Calculated properties

AlAs₂Ga (space group Cm) by r2SCAN+D3(BJ) => atomic volume 22.5 A^3/atom
hexagonal close-packed Al by EAM (force field) => atomic volume 17.0 A^3/atom [experimental value: Al (Fm-3m): volume = 16.60 Å³/atom (diffraction)]